First-principles data

Q: What does rev-vdW-DF2 give for a 2D slab of PbSi4C4Sn (R3m, rhombohedral) (1 layer)?
A: The mean nearest-neighbour distance is 2.028 Å, the thickness excluding van der Waals radii is 13.20 Å and the a-axis length is 3.129 Å.

Q: What does PET-OMat-S (machine-learned potential) give for the (10-10) surface plane of CoNi (R-3m, rhombohedral) (4.2 Å film)?
A: The surface energy γ is 2.40 J/m².

Q: What does PBEsol give for the (010) surface plane of fergusonite LaNbO4 (C2/c, monoclinic) (5.7 Å film)?
A: The IP is 6.84 eV.

Q: What does r2SCAN give for YCI (C2/m, monoclinic)?
A: The near-Fermi-level density of states (DOS, window half-width ≈ 0.2 eV) is 0.293 states/eV per atom.

Q: What does PBE give for a neutral Sn-on-Se antisite defect in rock-salt SnSe (32-atom cell, Sn-rich) (remark: doubtful)?
A: The formation enthalpy is 0.84 eV.

Q: What does rev-vdW-DF2 give for ordered Mg0.5Zn0.5I2 (P2/m, monoclinic)?
A: The directional harmonic mean hole mass ⟨1/mh*⟩⁻¹ is 0.695 m_e.

Q: What does PBEsol give for MnP-type PdGe (Pnma)?
A: The near-Fermi-level density of states (DOS, window half-width ≈ 0.4 eV) is 0.279 states/eV per atom.

Task: estimate the PW91 result for a 2D slab of ZrSeTe (P3m1, trigonal) (1 layer).
Answer: near-Fermi-level density of states (DOS, window half-width ≈ 0.2 eV) 0.264 states/eV per atom

Task: estimate the r2SCAN result for O substituting for N (site 3 of 3) in Zr6CN3 (R3, rhombohedral) (1 in 12).
Answer: ΔE_sub -2.08 eV

Task: estimate the HSEsol result for a 2D slab of InS (P63/mmc, hexagonal) (1 layer).
Answer: calculated direct band gap 2.837 eV
Experiment gives bulk InS (orthorhombic, Pnnm) a smallest direct gap of 2.58 eV (single crystal, 10 K, optical absorption).

Task: estimate the SevenNet-l3i5+D3(BJ) (machine-learned potential) result for ordered Al0.5In1.5PO5 (P1, triclinic).
Answer: B0 65 GPa

Q: What does PET-MAD-S 1.6 (machine-learned potential) give for the (10-10) surface plane of WN (P63/mmc, hexagonal) (9.8 Å film)?
A: The surface energy γ is 0.95 J/m².

Q: What does PBE give for the (001) surface plane of Ta2NbC3 (Immm, orthorhombic) (9.5 Å film)?
A: The surface energy γ is 3.32 J/m².

Task: estimate the PBEsol result for Ca substituting for Ag (site 1 of 2) in Ag2Cu3Se4 (P-43m, cubic) (1 in 8).
Answer: ΔE_sub -2.39 eV

Task: estimate the SevenNet-l3i5 (machine-learned potential) result for beta-WP2.
Answer: atomic volume 14.9 Å3/atom
As measured, it has a volume of 14.64 Å³/atom (diffraction).

Q: What does PBE give for a neutral In vacancy defect (site 3 of 3) in ordered Sc0.5In0.5N (Amm2, orthorhombic) (24-atom cell, from the pure elements)?
A: The formation enthalpy is 4.11 eV.